| Compound | Symmetry | System | Theory | Remark | Result | measured |
|---|---|---|---|---|---|---|
| MoRh | Cmmm | - | optB88-vdW | - | DOS within ~0.2 eV of E_F 0.926 states/eV per atom; average band velocity magnitude at E_F 3.542 10⁵ m/s | - |
| Cu2 Hg1 S1 Se3 Si1 | Cm | - | LDA | - | volume per atom 20.8 Å^3/atom | - |
| Au1 La1 Si1 | Pmmm | fixed LaZnSi cell | r2SCAN | - | DOS within ~0.2 eV of E_F 0.483 states/eV per atom; isotropically averaged Drude plasma energy 3.746 eV; bulk resistivity × MFP, directional mean 19.04 10⁻¹⁶ Ω m² | - |
| In1 N1 | - | uniaxially strained by -0.8% along [11-20] | r2SCAN | - | unit-cell edge length a 3.549 angstrom; c-axis lattice parameter 5.733 angstrom; mass per unit volume 6.881 g/cm^3; mean NN distance 2.158 angstrom; minimum first-shell distance around N 2.158 angstrom; largest N–ligand distance in the first coordination shell 2.169 angstrom | unstrained In1 N1 (P63mc): a = 3.545 Å (300 K); unstrained In1 N1 (wurtzite, P63mc): density = 6810 kg/m³ (300 K) |
| Be4 Cs1 P3 | P4/mmm | uniaxially strained by +2% along [100] | LDA | - | calculated minimum vertical band gap 0.686 eV | - |
| Ca3 Cl3 S1 Se2 Tl3 | Cm | - | SCAN+rVV10 | - | enthalpy of formation -1.77 eV/atom | - |
| Ba1 Li1 Sb1 | P-6m2 | fixed LiBaAs cell | AM05 | - | calculated minimum vertical band gap 0.425 eV | - |
| Pb2 Ru1 | I4/mcm | - | HSE06 | - | volume per atom 21.4 Å^3/atom | - |
| Ca2 Cu1 Pt3 | R-3m | - | mBEEF | - | volume per atom 17.9 Å^3/atom | - |
| Ga1 Te1 Y2 | R-3m | fixed La2GaTe cell | WC | - | DOS within ~0.2 eV of E_F 0.503 states/eV per atom; average band velocity magnitude at E_F 4.485 10⁵ m/s | - |
| Co5 Mn1 P1 | P4/mmm | - | LDA | - | calculated band gap 0.00 eV | - |
| Cu2 Ni1 P4 Pt1 Sr4 | Imm2 | under biaxial strain of -2% in the (001) plane | r2SCAN | - | DOS within ~0.4 eV of E_F 0.318 states/eV per atom; E_strained − E_unstrained 8.186 meV/atom; mean in-plane stress (negative in compression) -3.234 GPa | - |
| AuGaSe2 | I-42m | - | r2SCAN | - | electron band mass 0.47 m_0 | - |
| ordered Sr0.5Ca0.5AlSiO4F | C2 | under biaxial strain of -1.5% in the (010) plane | HSE06 | - | calculated minimum vertical band gap 7.303 eV | - |
| CN | Pnnm | +1% biaxial strain in the (010) plane | PBEsol+D3(BJ) | - | calculated minimum vertical band gap 4.367 eV | - |
| ordered La2Ti2Si0.5Ge0.5O9 | Cm | - | HISS | doubtful | electron band mass 2.03 m_0 | - |
| Ir1 P1 Te1 | P213 | - | SOGGA11 | - | static ε_r 23.4 | - |
| Al2 Hg1 Te4 | P-42m | - | r2SCAN | - | min. optical phonon freq. at Γ (imag. as negative) 40.32 cm^-1; lattice thermal conductivity at 300 K, averaged over x, y and z 2.508 W/mK; κ_lat ⊥ c at 300 K 2.864 W/mK; c-axis lattice thermal conductivity at 300 K 1.796 W/mK; Tr(κ_L)/3 at 300 K with zero isotopic mass variance 2.544 W/mK | - |
| Ga3 La1 Sc2 | P4/mmm | under biaxial strain of -0.8% in the (001) plane | PET-OMAD-S (machine-learned potential) | - | E_strained − E_unstrained 0.394 meV/atom; mean in-plane stress (negative in compression) -0.372 GPa | - |
| Ag2 Be1 Pb1 Te4 | I-42m | - | HSE06 | - | calculated band gap 0.00 eV | - |
| Ge4 Pt3 Si1 | R3m | - | r2SCAN | - | min. optical phonon freq. at Γ (imag. as negative) 38.66 cm^-1 | - |
| Ag1 Sc1 Se2 | I-42d | - | HSE06 | - | enthalpy of formation -1.17 eV/atom | - |
| Hf4AlSiC2 | P-6m2 | - | MACE-MPA-0 (machine-learned potential) | - | enthalpy of formation -0.78 eV/atom | - |
| wurtzite SiC | - | - | Tersoff (force field) | - | volume per atom 9.8 Å^3/atom | volume = 10.34 Å³/atom (diffraction) |
| zinc-blende BeS | - | under biaxial strain of -1.5% in the (001) plane | PBEsol | - | volume per atom 13.9 Å^3/atom | - |
| Ag1 Al2 Li1 Se4 | I-42m | - | PBEsol | - | VRH shear modulus G 17.71 GPa; VRH Young's modulus 47.56 GPa; C11 65.85 GPa; C12 48.84 GPa; C13 39.22 GPa | - |
| ordered AgGa0.5Al0.5S2 | I-4 | - | r2SCAN | - | min. optical phonon freq. at Γ (imag. as negative) 35.98 cm^-1; c-axis lattice thermal conductivity at 300 K 0.953 W/mK | - |
| Br2 H4 Ni1 O2 | C2/m | - | AM05+U+SOC | - | magnetic moment 0.22 μ_B/atom | - |
| LiFe2IO6 | R3 | - | PBEsol+SOC | - | calculated minimum vertical band gap 0.736 eV | - |
| Ag2 Pd2 Sb1 Sn1 | P4mm | - | PBEsol | - | calculated band gap 0.00 eV | - |
| Al2 Ga2 N3 P1 | Cm | - | PBEsol | - | calculated band gap 0.00 eV | - |
| Pb2TiNbO6 | P4/mmm | +1% biaxial strain in the (001) plane | HISS | - | volume per atom 12.7 Å^3/atom | - |